First-principles data

DFT (PBEsol) gives InB3N4 (P-43m, No. 215) a computed bandgap of 3.4 eV.
r²SCAN+rVV10 gives In2CdF4 (I4/mmm) an elastic stiffness constant C13 of 23.87 GPa, an elastic stiffness constant C33 of 57.38 GPa, an elastic stiffness constant C44 of 23.10 GPa and a Poisson's ratio (Voigt–Reuss–Hill average) of 0.274.
rVV10 predicts that vanadium(IV) sulfide (R-3m, No. 166) (remark: without LO-TO splitting) has a highest optical phonon frequency at Γ of 403 1/cm. Experiment gives VS2 (P-3m1) a highest zone-centre phonon of 390 cm⁻¹ (powder, 5 K, far-infrared absorption in a CsI pellet).
hybrid DFT (HSE06) gives Pb5S2Se2Te (R3m) a computed lowest direct band-gap energy E_dir of 0.860 eV.
BEEF-vdW predicts that 1T-NbTe2 (P-3m1) has a DOS near E_F (about ±0.2 eV) of 0.714 states/eV per atom and an average electron speed at the Fermi level of 4.062 10⁵ m/s.
DFT (PBEsol) gives LuBS3 (C2/m) (on the lattice of LaBS3) a minimum optical phonon frequency ω_min at the Γ point (imaginary modes negative) of 57.36 1/cm, a direction-averaged optical dielectric constant of 7.445 and a direction-averaged n(0) of 2.729.
vdW-DF3-opt1 predicts that cubic Na3Sb (Fm-3m) (-1% uniaxial strain along [001]) has a cell volume per atom of 26 Å^3/atom. In experiments on unstrained Na3Sb (P63/mmc), the volume is 29.48 Å³/atom (diffraction).
PET-MAD-S 1.6 (machine-learned potential) predicts that InSbV2O8 (P2, No. 3) has a minimum optical phonon frequency ω_min at the Γ point (imaginary modes negative) of 32.98 1/cm.
GW (G₀W₀@HSE06) gives wurtzite LaN (P63mc) a computed lowest direct band-gap energy E_dir of 2.523 eV.
DFT (LDA) gives CClN (Pmmn, No. 59) a minimum optical phonon frequency ω_min at the Γ point (imaginary modes negative) of 84.20 1/cm.
DFT (r2SCAN) gives CuMg2Ba (R3m, No. 160) (constrained to the BaMg2Au lattice) an ab-plane electron-phonon resistivity at 300 K of 23.77 μΩ cm, a phonon-induced electrical resistivity in the c direction at 300 K of 61.01 μΩ cm, an electron-phonon coupling parameter of 0.475 and an electronic mean free path ℓ at 300 K of 5.706 nm.
MACE-MPA-0 (machine-learned potential) gives Pb2Mn3Sc (P-3m1, No. 164) (remark: not the ground state) an elastic Debye temperature θ_D of 231.6 K.
DFT (PBEsol) predicts that Sn2In2Cd3MgSr2 (C2, No. 5) has a computed bandgap of 0.0 eV.
PET-OMat-S (machine-learned potential) gives Mn2HgCdTe4 (P3m1, No. 156) (remark: not the ground state) an elastic stiffness constant C44 of 10.62 GPa, a Poisson's ratio (Voigt–Reuss–Hill average) of 0.348, an isotropic aggregate V_P of 2.995 km s⁻¹, a transverse elastic wave velocity in the polycrystal of 1.445 km s⁻¹ and an elastic Debye temperature θ_D of 148.8 K.
BEEF-vdW predicts that AlK2O2F (P-3m1, No. 164) has a formation enthalpy of -2.4 eV atom⁻¹.
DFT (LDA) predicts that Pt3PdNi2Sb6 (R-3, No. 148) has a DOS near E_F (about ±0.4 eV) of 0.507 states/eV per atom and a ΔE_mix vs. P-3m1 NiPtSb2 and P-3m1 PdPtSb2 of 9.609 meV/atom.
DFT (PBEsol) predicts that HgPb4Se3Te2 (R3m, No. 160) (remark: doubtful) has an electron band mass of 0.17 mₑ.
DFT (r2SCAN) predicts that Al2CuTi (P4/mmm, No. 123) (constrained to the ScCuAl2 lattice) has a ⟨d_NN⟩ of 2.826 angstrom and an average Ti-site bond length (12 nearest neighbors) of 2.836 angstrom.
GFN1-xTB (tight binding) predicts that MoWSe6 (C2/m) has a compression modulus of 90 GPa.
HSE06+D3(BJ) predicts that TiWS2Se2 (P-6m2, No. 187) has a formation enthalpy of -1.0 eV atom⁻¹.
r²SCAN+D4 gives NaCdAsO4 (I-4) (on the lattice of NaZnAsO4) an ε_s of 8.
SOGGA gives Sn7Ge (Cm, No. 8) a cell volume per atom of 33 Å^3/atom.
CHGNet 0.3.0 (machine-learned potential) predicts that aluminum orthovanadate (F-43m, No. 216) (remark: without LO-TO splitting) has a highest optical phonon frequency at Γ of 959 1/cm.
LDA+U gives AgCuAl2O4 (P-6m2) (-3.6% biaxial strain in the (0001) plane) a strain-induced change in total energy of 34.92 meV/atom and a mean in-plane stress (negative in compression) of -16.56 GPa.
PET-OMAD-S (machine-learned potential) predicts that AgRu5W2 (Amm2, No. 38) has a shear modulus (VRH average) of 129.1 GPa, a Young's modulus (Voigt–Reuss–Hill average) of 337.1 GPa, a Poisson's ratio (Voigt–Reuss–Hill average) of 0.305, an isotropic aggregate V_P of 5.657 km s⁻¹, a transverse elastic wave velocity in the polycrystal of 2.995 km s⁻¹ and an elastic Debye temperature θ_D of 412.1 K.
BEEF-vdW predicts that La2GeSi (Amm2, No. 38) has a cell volume per atom of 27 Å^3/atom.
DFT (PBEsol) gives Hf4InGaC2 (P-6m2) a minimum optical phonon frequency ω_min at the Γ point (imaginary modes negative) of 49.91 1/cm, an ab-plane electron-phonon resistivity at 300 K of 10.68 μΩ cm, a phonon-induced electrical resistivity in the c direction at 300 K of 69.24 μΩ cm, an electron-phonon coupling parameter of 0.201 and an electronic mean free path ℓ at 300 K of 12.76 nm.
r²SCAN+rVV10 gives MgBiSbF12 (P1) an electron band mass of 1.42 mₑ.
DFT (PBEsol) predicts that CsKWO2F4 (Cm) has an ε_s of 11.
MACE-MPA-0 (machine-learned potential) predicts that BaCa3P4As4 (Cm) has a shear modulus (VRH average) of 19.71 GPa, a Young's modulus (Voigt–Reuss–Hill average) of 51.58 GPa, a maximum phonon frequency at Γ (simulation cell) of 317.5 1/cm, a ΔE_mix vs. P21/m BaPAs and P21/m CaPAs of 28.27 meV/atom, a Poisson's ratio (Voigt–Reuss–Hill average) of 0.309 and an isotropic aggregate V_P of 4.232 km s⁻¹.
DFT (PBEsol) predicts that chalcostibite copper antimony disulphide (pressurized to 2 GPa) has a minimum optical phonon frequency ω_min at the Γ point (imaginary modes negative) of 28.75 1/cm, a direction-averaged lattice contribution to the thermal conductivity at 300 K of 3.642 W m-1 K-1 and an average lattice thermal conductivity of the isotopically pure crystal at 300 K of 3.658 W m-1 K-1. In the lab, CuSbS2 (Pnma) at ambient pressure shows a thermal conductivity of 1.5 W/(m K) (300 K).
DFT (PBEsol) gives CdTa2O6 (Imm2) (on the lattice of ZnTa2O6) an ε_s of 55.